First-principles data

RuGe [P6/mmm, no. 191], on the lattice of FeGe; DFT (PBEsol); net magnetization 0.00 μB/atom
Tl<sub>2</sub>LiMnH<sub>6</sub> [P-3m1, no. 164], at 4 GPa; DFT-LDA; N(E) within ~0.2 eV of E<sub>F</sub> 0.329 states/eV per atom; spin polarisation near the Fermi level -68.58 %; maximum local spin moment 1.371 μ_B; MAE (positive for easy axis) -0.030 meV atom⁻¹; magnetocrystalline anisotropy constant K (K > 0 for an easy axis) -0.509 MJ/m³; atomic orbital magnetic moment (most magnetic element) 0.006 μ_B
C<sub>8</sub>H<sub>12</sub> [C2/c, no. 15]; HISS (remark: doubtful); m<sub>e</sub>* 1.61 m0
YRu<sub>2</sub>AsP [I4mm, no. 107]; DFT (PBEsol); elastic tensor component C<sub>33</sub> 242.5 GPa; elastic tensor component C<sub>44</sub> 69.17 GPa; ν<sub>VRH</sub> 0.275; longitudinal acoustic velocity (polycrystalline average) 5.876 km s⁻¹; shear sound speed (polycrystalline) 3.273 km s⁻¹; Debye temperature from elastic constants 429.1 K
Hf<sub>3</sub>Se<sub>2</sub>Te<sub>4</sub> [P-3m1, no. 164]; DFT-LDA; N(E) within ~0.2 eV of E<sub>F</sub> 0.290 states/eV per atom
ordered WGe<sub>0.75</sub>Si<sub>1.25</sub> [Cm, no. 8]; r2SCAN meta-GGA; N(E) within ~0.4 eV of E<sub>F</sub> 0.132 states/eV per atom
CsK5Sb2 [P3m1]; DFT (PBEsol) (remark: without LO-TO splitting); highest optical phonon frequency at Γ 127 cm-1
Ag12Al5Zn [P-62m]; HISS; calculated E<sub>g</sub> 0.00 eV
C7H5Br2NO2 [P-1], -3% uniaxial strain along [001]; HSE06+D3(BJ); m<sub>e</sub>* 5.10 m0
C8H16N2O8S2 [P-1], at 6 GPa; HSE06+D3(BJ); calculated E<sub>g</sub> 4.31 eV
Mg<sub>2</sub>ZrTaN<sub>4</sub> [Imma, no. 74], Imma order with 62% unlike pairs; DFT (PBEsol); atomic volume 10.6 Å^3/atom
Ag8CuSn3 [P3m1], at 2 GPa; M06-SX; calculated E<sub>g</sub> 0.00 eV
ordered Hf<sub>0.75</sub>Zr<sub>0.25</sub>O<sub>2</sub> [P-42m, no. 111]; r2SCAN meta-GGA; wavenumber of the lowest-lying optical phonon at the Brillouin zone centre (negative if imaginary) 65.29 cm-1; average ε<sub>∞</sub> 4.815; static refractive index n(0) averaged over directions 2.194; optical anisotropy Δn (n<sub>e</sub> − n<sub>o</sub>) -0.115
TaRh [Pmma, no. 51]; r2SCAN meta-GGA; formation energy -0.49 eV atom⁻¹
CsSbTe2 [R3m], +2.4% shear strain between [0001] and [11-20]; PET-MAD-S 1.6 (machine-learned potential); strain energy per atom 1.174 meV atom⁻¹; shearing stress 0.394 GPa
Ta<sub>5</sub>CoSi<sub>2</sub> [P-4m2, no. 115]; optB86b-vdW; atomic volume 15.7 Å^3/atom
Ni3AlS4 [I-42m]; PBEsol+DMFT; calculated E<sub>g</sub> 0.00 eV
SrCu<sub>3</sub>InS<sub>4</sub> [Ama2, no. 40]; r2SCAN meta-GGA; a-axis length 10.43 Å; length of lattice vector b 10.54 Å; c 6.620 Å; density 4.758 g/cm³; average nearest-neighbor distance 2.395 Å
PuSi [Fm-3m]; DFT (PBEsol) (remark: not the ground state); formation energy -0.13 eV atom⁻¹
Ti<sub>2</sub>CrRuN<sub>4</sub> [P-6m2, no. 187]; HISS; calculated E<sub>g</sub> 0.00 eV
sulfur (S) [P4<sub>2</sub>/mnm, no. 136], at 4 GPa; r2SCAN+D3(BJ); atomic volume 20.0 Å^3/atom [experimental value: S (Fddd) at ambient pressure: volume = 26.15 Å³/atom (293 K, diffraction)]
Cu<sub>4</sub>Cd<sub>2</sub>SiGeS<sub>8</sub> [Amm2, no. 38]; MS1; m<sub>e</sub>* 0.18 m0
Li<sub>6</sub>PO<sub>5</sub>I [F-43m, no. 216]; DFT (PBEsol); m<sub>e</sub>* 0.50 m0
Mg<sub>3</sub>HgZnS<sub>5</sub> [R3m, no. 160]; evGW0@r2SCAN; calculated minimum direct energy gap 2.543 eV
La<sub>2</sub>Cu<sub>2</sub>Au<sub>3</sub> [C2/m, no. 12]; DFT (PBEsol); formation energy -0.52 eV atom⁻¹
TiSeS4 [P2/m], -3.6% biaxial strain in the (100) plane; r2SCAN+D3(BJ); calculated E<sub>g</sub> 0.64 eV
Cs<sub>2</sub>KHSe<sub>2</sub>O<sub>8</sub> [C2/m, no. 12]; r2SCAN meta-GGA; m<sub>e</sub>* 0.57 m0
Ag3 As2 Ce1 [#164]; DFT (PBEsol); atomic volume 19.5 Å^3/atom
Hf2NbAl [Cmcm]; MACE-MPA-0 (machine-learned potential); incompressibility 140 GPa
CuNbO<sub>3</sub> [P2<sub>1</sub>/c, no. 14]; HSE06 hybrid DFT; calculated E<sub>g</sub> 1.83 eV [experimental value: CuNbO3 (C2/m): band gap = 2.0 eV]
LuAlO3 [R3m], on the lattice of BiAlO3; HSE06 hybrid DFT; strong optical absorption onset E<sub>onset</sub> at 10 μm⁻¹ 6.689 eV; reflectance at 589 nm 9.800 %; refractive index at 589 nm 1.911; k (589 nm) 0.000; refractive index at 193 nm 2.392; k (193 nm) 0.095 [experimental value: unstrained LuAlO3 (Pnma): refractive index = 1.94 (single crystal, at 365 nm, Ce-activated)]
CuAg<sub>5</sub>As<sub>2</sub>S<sub>8</sub> [C2, no. 5], at 0.5 GPa; HSE06 hybrid DFT; atomic volume 21.9 Å^3/atom